DFT results

- D019 MoIr3: DFT (PBEsol) formation energy -0.36 eV/atom
- Ti3CN2 (P21/m), Si substituting for C, 1 in 4: r2SCAN meta-GGA density of states within about 0.4 eV of the Fermi level 0.375 states/eV per atom
- La6CuSe5 (#12): r2SCAN+D4 formation energy -1.90 eV/atom
- Ba3Sc2Bi4 (110) surface (#12), 13.8 Å film: vdW-DF3-opt2 (remark: doubtful: it includes the strain energy of another functional's geometry) surface energy 0.61 J/m2
- BeCd4Se2S3 (#5): GLLB-SC calculated band gap 2.42 eV
- tripotassium nitride (#193), O_N, 1 in 6: vdW-DF2 density of states within about 0.4 eV of the Fermi level 0.813 states/eV per atom
- palladium(II) selenite (#12), 2D sheet, 3 layers: HSE06 hybrid DFT calculated band gap 2.24 eV; vs measured: PdSeO3 (P21/m): optical gap 2.71 eV (nanostructure, 2 layers, UV-vis absorption)
- NiCu2Si (100) surface (#119), 9.0 Å film: r2SCAN+rVV10 work function 4.78 eV
- Ca2TaPt3Ge4 (#21), Al_Ge (site 3 of 3), 1 in 12: vdW-DF3-opt2 substitution energy 0.64 eV
- ZrVNi (#38), neutral vanadium-on-nickel antisite defect (next to 2 Ni, 4 V and 6 Zr), 36-atom cell: r2SCAN+rVV10 density of states within about 0.4 eV of the Fermi level 1.105 states/eV per atom
- VPd6Cu5 (#12), Pt_Cu (site 3 of 3), 1 in 15: DFT (PBEsol) density of states within about 0.4 eV of the Fermi level 0.681 states/eV per atom
- PtCu2 (#164): rVV10 calculated band gap 0.00 eV
- ordered Ga0.8Al0.2Sb (#119), Se_Sb (site 1 of 3), 1 in 15: r2SCAN meta-GGA calculated widest gap near the Fermi level 0.414 eV, calculated gap between filled and empty levels 0.000 eV; vs measured: Ga0.8Al0.2Sb (alloy, F-43m): band gap 0.94 eV (300 K, cast ingot, p-type 8.6e17 to 2.8e18 cm-3, optical)
- NiAuSn2 (010) surface (#59), 9.0 Å film: r2SCAN meta-GGA surface energy 0.75 J/m2
- ordered In0.5Ga0.5F3 (11-20) surface (#148), 5.2 Å film: DFT (PBEsol) electron affinity 5.98 eV
- ZrNbV2Ge2 (#99), Hf_Nb, 1 in 4: PBEsol+DMFT largest lasting moment of a d shell in the paramagnet 0.166 μB, largest instantaneous moment of a d shell 1.842 μB